Crystal, Symmetry, System, Method, Remark, ΔHf [eV per atom], experimental value
intermetallic Hf3Zr3GaBi2, P-62m, -, AM05, -, -0.44, -
Zn2Ge2Sb3As, C2, -, PBEsol, -, 0.00, -
K2Sc2TeSeS2, Cm, -, r²SCAN, -, -1.83, -
In5NP3As, R3m, -, TM, doubtful: it includes the strain energy of another functional's geometry, -0.02, -
intermetallic LuSc3Ni2Ga2, I4mm, -, r²SCAN, -, -0.57, -
intermetallic Co5NiAl6, P2/m, -, MACE-MPA-0 (machine-learned potential), -, -0.61, -
intermetallic Mg3Pd2In, P4/mmm, -, PBEsol, -, -0.53, -
Na6TeSeH2, Fm-3m, -, PBEsol, -, -0.66, -
Y3Pt, Pnma, -, r²SCAN, -, -0.78, -
Ti4GeN3, P63/mmc, -, LDA, doubtful: it includes the strain energy of another functional's geometry, -1.83, -
niobium vanadium oxide (NbVO5), Pnma, -, SCAN+rVV10, doubtful: it includes the strain energy of another functional's geometry, -2.79, -
HfTi3C2As2, P3m1, -, HSE06, doubtful: it includes the strain energy of another functional's geometry, -1.03, -
Fe5W3B8, C2, -, r²SCAN, -, -0.25, -
TaWS2Te2, P-6m2, -, rev-vdW-DF2, doubtful: it includes the strain energy of another functional's geometry, -0.59, -
ordered Al0.5In0.5Se, Cm, -, rev-vdW-DF2, -, -0.63, -
potassium sodium chromium hydride (K2NaCrH6), Fm-3m, -, MACE-MPA-0+D3(BJ) (machine-learned potential), -, -0.28, -
Zr4Se2Te3S3, Cm, -, optB88-vdW, doubtful: it includes the strain energy of another functional's geometry, -1.34, -
intermetallic ZrAg2In, Fm-3m, -, BEEF-vdW, doubtful: it includes the strain energy of another functional's geometry, -0.06, -
In3GaPAs3, P3m1, -, PET-OMAD-S (machine-learned potential), -, -0.21, -
spinel cadmium aluminate, Fd-3m, -, TM, -, -2.53, "formation enthalpy = -1917 kJ/mol (298 K, Kubaschewski's thermochemical tables)"
scandium copper silicide (ScCu2Si), Cmcm, -, PET-MAD-S 1.6 (machine-learned potential), -, -0.50, -
HfAuAg, P4/nmm, -, PET-OMAD-S (machine-learned potential), -, -0.33, -
SnSSe, C2/c, "2D slab, 1 monolayer", LDA, doubtful: it includes the strain energy of another functional's geometry, -0.39, -
SrPb4Se2S3, Immm, -, PBEsol, -, -0.85, -